Task: estimate the OFR2 result for ordered VW₀.₅Mo₀.₅S₄ (Imm2).
Answer: magnetic moment 0.15 μ_B/atom

Q: What does r2SCAN give for Sr2IrO4 (P4/mmm) (-1% biaxial strain in the (100) plane)?
A: The magnetic moment is 0.00 μ_B/atom.
Experiment gives unstrained Sr2IrO4 (I41/acd) a saturation moment per atom of 0.0071 μB (polycrystal, 5 K, weak ferromagnet, value at 70 kOe, magnetometry).

Task: estimate the HSE06 result for InCrFBrCl (Pmm2) (spins ferromagnetic).
Answer: magnetic moment 0.80 μ_B/atom

Task: estimate the optPBE-vdW result for NiAg₃ (P4/nmm).
Answer: magnetic moment 0.09 μ_B/atom

Task: estimate the HSE06 result for stannite copper manganese tin sulfide (I4̄2m).
Answer: magnetic moment 0.62 μ_B/atom
Experiment gives Cu2MnSnS4 (I-42m) a saturation moment per atom of 0.5875 μB (in a saturating field, 1.4 K, vibrating-sample magnetometry).

Task: estimate the LDA result for Mn₂Co₅Pt (P4mm).
Answer: magnetic moment 1.78 μ_B/atom

Q: What does r2SCAN give for Mn3FeCo2Ni6 (Pmm2) (-2% biaxial strain in the (001) plane) (remark: doubtful: it relaxed to a cell whose proportions differ from the given one's by over 8%)?
A: The magnetic moment is 1.81 μ_B/atom.

Q: What does mBEEF give for CrCu₃ (I4/mmm) (on the lattice of CrAl3)?
A: The magnetic moment is 0.00 μ_B/atom.

Task: estimate the PBEsol result for Sc₂FeZn₄Ge₂ (I4/mmm) (spins ferromagnetic).
Answer: magnetic moment 0.20 μ_B/atom

Q: What does SCAN+rVV10 give for ordered BaCuCrTe₀.₅S₂.₅ (Pm)?
A: The magnetic moment is 0.50 μ_B/atom.

Q: What does PBEsol give for Ir₂PtMn (Pmmm)?
A: The magnetic moment is 0.00 μ_B/atom.

Task: estimate the r2SCAN result for Co₂RuNi₂Al₅ (P4mm) (-4.5% uniaxial strain along [001], other dimensions held).
Answer: magnetic moment 0.07 μ_B/atom

Task: estimate the r2SCAN result for Ru4FeAl3 (P4/mmm) (-0.75% uniaxial strain along [001]).
Answer: magnetic moment 0.00 μ_B/atom

Q: What does PBEsol give for Cr₄Zn₂CS (P3̄m1) (remark: not the ground state)?
A: The magnetic moment is 0.29 μ_B/atom.

Task: estimate the r2SCAN result for Pt4NiCu3 (P4/mmm).
Answer: magnetic moment 0.23 μ_B/atom

Q: What does optPBE-vdW give for Fe₂Ni₅Zn (I4/mmm)?
A: The magnetic moment is 0.90 μ_B/atom.

Task: estimate the HSE12s result for CrAs2 (Pnnm) (spins parallel).
Answer: magnetic moment 1.00 μ_B/atom

Task: estimate the HSE06 result for CdMn₃Se₂Te₂ (R3m) (at 2 GPa) (remark: not the ground state).
Answer: magnetic moment 1.88 μ_B/atom

Q: What does HSE06 give for NpSi2 (C2/c) (+4.5% biaxial strain in the (001) plane)?
A: The magnetic moment is 0.00 μ_B/atom.

Q: What does PBEsol give for Ti5Cu6Al (Immm) (+0.8% biaxial strain in the (010) plane)?
A: The magnetic moment is 0.31 μ_B/atom.

Q: What does vdW-DF2 give for RbNaMnF5 (Pmmm)?
A: The magnetic moment is 0.50 μ_B/atom.

Q: What does PBEsol give for BaCrF₆ (Fm3̄m) (spins up-up-down)?
A: The magnetic moment is 0.08 μ_B/atom.

Q: What does r2SCAN give for Fe₂NiPtGe₈ (Immm)?
A: The magnetic moment is 0.18 μ_B/atom.

Q: What does PBEsol give for NbVFe₆ (P6̄m2)?
A: The magnetic moment is 0.55 μ_B/atom.